Calculated properties

With r²SCAN, we obtain for antiperovskite InNSc3 (Pm-3m) an atomic volume of 17.7 Å³/atom. Experimentally, InNSc3 (Pm-3m) has a volume of 17.60 Å³/atom (diffraction).
With r²SCAN, we obtain for ReTa3 (P4/mmm) an atomic volume of 17.1 Å³/atom.
With r²SCAN, we obtain for FLi4NO3U (Cm) an atomic volume of 10.4 Å³/atom.
Calculations on F5InOZn2 (Cmm2) with r²SCAN+rVV10 yield an atomic volume of 12.1 Å³/atom.
With r²SCAN, we obtain for RbTe2O6 (C2/m) an atomic volume of 14.8 Å³/atom.
With r²SCAN, we obtain for OsRe3Tm2 (P63/mmc) an atomic volume of 17.9 Å³/atom.
Calculations on Al3N5ZnZr (P21) with r²SCAN yield an atomic volume of 11.6 Å³/atom.
With r²SCAN, we obtain for AlSc2Tc (Fm-3m) an atomic volume of 18.0 Å³/atom.
With r²SCAN, we obtain for N5Sc4Ta (I4/m) an atomic volume of 11.1 Å³/atom.
Calculations on RbKSi6As6 (Pmc21) with r²SCAN+rVV10 yield an atomic volume of 25.5 Å³/atom.
Calculations on HgSiO3 (R-3) with r²SCAN0 yield an atomic volume of 16.7 Å³/atom.
With r²SCAN, we obtain for MgHf3N (Pm-3m) an atomic volume of 17.7 Å³/atom.
Calculations on (SF3)(BF4) (trifluorosulfonium tetrafluoroborate) (P23) (non-spin-polarized) with r²SCAN+rVV10 yield an atomic volume of 14.6 Å³/atom. In the lab, (SF3)(BF4) (Pnma) shows a volume of 13.77 Å³/atom (diffraction).
Calculations on BCa2N2 (R-3m) with PBEsol yield an atomic volume of 20.3 Å³/atom.
Calculations on Cs4S5Sc2 (P-1) with r²SCAN yield an atomic volume of 36.9 Å³/atom.
Calculations on cubic zinc monosulfide with r²SCAN+rVV10 yield an atomic volume of 19.3 Å³/atom. Experiment gives it a volume of 19.84 Å³/atom (diffraction).
Calculations on BrCuTe (P4122) with optB86b-vdW yield an atomic volume of 26.9 Å³/atom. Measurements on BrCuTe (Fddd) find a volume of 26.53 Å³/atom (diffraction).
Calculations on Bi2CaSn (I-42d) with r²SCAN+rVV10 yield an atomic volume of 38.5 Å³/atom.
With r²SCAN, we obtain for spinel GeN4Si2 an atomic volume of 8.8 Å³/atom.
Calculations on K8Mo7O24Ta (P4/mmm) with r²SCAN yield an atomic volume of 12.1 Å³/atom.
Calculations on B4MoRu (Pmmn) with r²SCAN yield an atomic volume of 9.1 Å³/atom.
Calculations on Al2GaI5S (P-1) with r²SCAN yield an atomic volume of 48.3 Å³/atom.
With r²SCAN, we obtain for Au3Cu3Nb2Te8 (R3m) an atomic volume of 28.7 Å³/atom.
Calculations on ordered Ge0.625Si0.375S2 (P1) with optB86b-vdW yield an atomic volume of 24.0 Å³/atom.
With r²SCAN, we obtain for Ge2LuSc (Pmmn) an atomic volume of 20.0 Å³/atom.
Calculations on GaGd3O6 (Cmc21) with r²SCAN yield an atomic volume of 13.9 Å³/atom. In the lab, it shows a volume of 13.90 Å³/atom (293 K, diffraction).
With HSE06, we obtain for As3Ge2PZn2 (C2) an atomic volume of 22.1 Å³/atom.
Calculations on Be2C3Ti2 (R-3m) with r²SCAN yield an atomic volume of 8.7 Å³/atom.
Calculations on CdSe (cadmium(II) selenide) (Pa-3) with HSE06 yield an atomic volume of 26.4 Å³/atom. Experiment gives CdSe (P63mc) a volume of 28.05 Å³/atom (diffraction).
Calculations on Li5V3O8 (C2/m) with r²SCAN+U yield an atomic volume of 8.5 Å³/atom.
With r²SCAN+D4, we obtain for HfTa2 (P-3m1) an atomic volume of 19.2 Å³/atom.
With rev-vdW-DF2, we obtain for CO2 (carbon dioxide) (Pa-3) an atomic volume of 14.7 Å³/atom. In experiments on it, the volume is 14.82 Å³/atom (150 K, diffraction).